First-principles data

cubic W2EuKO6 [Fm-3m]
functional: DFT-r2SCAN
largest atomic moment: 6.79 μB
magnetisation: 0.65 T
size of the spin polarisation at Fermi level: 7 %
lead of parallel spins over the best other order: 2 meV per magnetic atom

cubic K3P [Fm-3m]
functional: r2SCAN+rVV10
volume: 30 Å³/atom

cubic WMnO4 [F-43m]
functional: r2SCAN+U
density: 3.01 g/cm³
energy above competing phases: 126 meV/atom
experiment: WMnO4 (huebnerite (wolframite type), P2/c): density 7.228 g/cm³ (298 K, X-ray density, X-ray diffraction)

hexagonal InZnLu [P-62m]
functional: DFT-r2SCAN
volume: 21 Å³/atom

cubic AgBa2 [Fm-3m]
functional: DFT-r2SCAN
net magnetic moment: 0.0 μB/atom

rhombohedral Ag3TeI [R3]
functional: DFT-HSE06
calculated band gap: 1.6 eV

O2H5Br [Pm]
functional: optB86b-vdW
formation energy: -0.9 eV/atom

tetragonal Bi3Mg4Cs [P4/mmm]
functional: r2SCAN+rVV10
shear modulus: 16 GPa
Young's modulus: 40 GPa

MoSi2-type Ti2Zn [I4/mmm]
functional: DFT-r2SCAN
formation energy: -0.2 eV/atom

MnVO3 [P-1]
functional: r2SCAN+U
density: 4.81 g/cm³

cubic CsPbF3 [Pm-3m]
functional: PBE0
volume: 23 Å³/atom
experiment: volume 22.12 Å³/atom (diffraction)

triclinic V2Na3Te2O12 [P1]
functional: DFT-r2SCAN
density: 3.90 g/cm³
energy above competing phases: 48 meV/atom
cohesive energy: 4.55 eV/atom